Au7Pb (Fm-3m, #225) by mBEEF → volume 18.2 Å³ per atom
Ti2Al (Cmcm) by WC → volume 16.2 Å³ per atom
SnBr2 (P42/mnm, #136) by r2SCAN+rVV10 → volume 35.9 Å³ per atom
Ag2CuAl3 (P4/mmm, #123) by optB88-vdW → volume 16.1 Å³ per atom
Na2PdI6 (R-3, #148) by vdW-DF-cx → volume 34.2 Å³ per atom
CoNi2Ga (P4/mmm, #123), -3% (001) biaxial strain by r2SCAN meta-GGA → volume 11.0 Å³ per atom
V7AlN2 (Fm-3m, #225) by BEEF-vdW → volume 12.2 Å³ per atom
Li2ThBi2 (P-3m1, #164) by HSE12+SOC → volume 28.0 Å³ per atom
PdPt2 (C2/m, #12) by DFT (PBEsol) → volume 14.8 Å³ per atom
ordered Sn0.25Si0.75 (P3m1, #156) by PET-OMat-S (machine-learned potential) → volume 23.9 Å³ per atom
Ni3Cu2Ga (Cmmm, #65) by DFT (PBEsol) → volume 11.1 Å³ per atom
HfTa2Ge2 (P4/mbm), -2% uniaxial strain along [110] by r2SCAN meta-GGA → volume 16.9 Å³ per atom
AsFBr2 (Cm, #8) by rev-vdW-DF2 → volume 27.4 Å³ per atom
SrAgO2 (Cmmm, #65) by MACE-MPA-0 (machine-learned potential) → volume 16.0 Å³ per atom
Cr5Ir (P4/mmm, #123), -1% (100) biaxial strain by DFT (PBEsol) → volume 11.5 Å³ per atom
M-Nb2O5 (I4/mmm), +2% uniaxial strain along [110] by r2SCAN+SOC → volume 14.4 Å³ per atom; vs experimental value: unstrained Nb2O5 (I4/mmm): volume = 14.29 Å³/atom (diffraction)
La4FeCuCo2Ge8 (Cm, #8), pressurized to 2.5 GPa by r2SCAN meta-GGA → volume 19.0 Å³ per atom
monoclinic Sc2O3 by r2SCAN meta-GGA → volume 11.1 Å³ per atom; vs experimental value: Sc2O3 (Ia-3): volume = 11.80 Å³/atom (diffraction)
Co4Pd5Ni (P2/m, #10) by PET-OMat-S (machine-learned potential) → volume 13.3 Å³ per atom
PbSnSeTe (Pmm2, #25), +2.4% (001) biaxial strain by SOGGA → volume 30.1 Å³ per atom
V3WCo4Ge4 (Pm, #6) by DFT (PBEsol) → volume 12.6 Å³ per atom
NdNiAg4In (Pnma) by DFT (PBE) → volume 20.0 Å³ per atom
BaPbSeTe (R3m, #160) by HSE06 hybrid DFT → volume 35.9 Å³ per atom
Co2AgCuAl6 (P3m1, #156), pressurized to 3 GPa by AM05 → volume 14.2 Å³ per atom